Computed values

Formula; Symmetry; System; Method; Remark; Result; measured
C3Si; Pmma; +1.5% biaxial strain in the (001) plane; r2SCAN-L; -; calculated minimum direct band gap 1.013 eV; -
In3Al5As3Sb5; R3m; -; PET-OMat-S (machine-learned potential); -; average volume per atom 30 Å3/atom; -
CrMn3P4; Pm; -; HISS; -; calculated energy band gap 0.0 eV; -
V4AuAlB2; P-6m2; -; OFR2; -; E_form -0.3 eV atom⁻¹; -
Zr2Si; Pnma; -1.2% biaxial strain in the (001) plane; r2SCAN; -; "density of states within about 0.4 eV of the Fermi energy 0.907 states/eV per atom; strain energy 3.610 meV per atom; average in-plane stress (tensile positive) -2.404 GPa"; -
C2Cl16Si6; P-1; at 3 GPa; GAM; doubtful; direction-averaged hole mass m_h (harmonic mean) 2.821 m_0; -
Ba4ZnO5; I4; -; rigid-ion Morse (force field); "doubtful: it relaxed to a cell whose proportions differ from the given one's by over 8%; without LO-TO splitting"; highest Γ-point phonon frequency 473 cm^-1; -
ordered In0.4Ga0.6As; Imm2; -; GFN1-xTB (tight binding); without LO-TO splitting; highest Γ-point phonon frequency 256 cm^-1; In0.4Ga0.6As (alloy, F-43m): highest zone-centre phonon = 260 cm⁻¹ (far-infrared reflectivity)
BaNiGa2; Cmcm; +1.12% shear strain between [001] and [010]; HSE06; -; calculated energy band gap 0.0 eV; -
WC-type ZrSe; P-6m2; -; HSE12s; -; density of states within about 0.2 eV of the Fermi energy 0.074 states/eV per atom; -
KAu3S2; R-3m; -; vdW-DF-C09; -; average volume per atom 21 Å3/atom; -
NpNi2Ge2; P4/mmm; +1.5% uniaxial strain along [001], other dimensions held; HSE06; -; calculated energy band gap 0.0 eV; -
BePb3S2Se2; R3m; -; PBE0; -; calculated energy band gap 2.1 eV; -
FeCo3; Pm-3m; -; PBEsol; doubtful; average volume per atom 11 Å3/atom; -
C36H22Br3N10; P-1; -; HISS; -; magnetic moment per atom 0.0 μB per atom; -
CmCl3; P6_3/m; +2.4% shear strain between [11-20] and [1-100]; r2SCAN; without LO-TO splitting; highest Γ-point phonon frequency 263 cm^-1; -